First-principles data

r2SCAN predicts that platinum has a cell volume per atom of 15 Å^3/atom. In experiments on it, the volume is 15.09 Å³/atom (diffraction).
PBEsol predicts that tetragonal Au2CuPbSe4 (No. 121) has a ΔE_f of -0.1 eV per atom.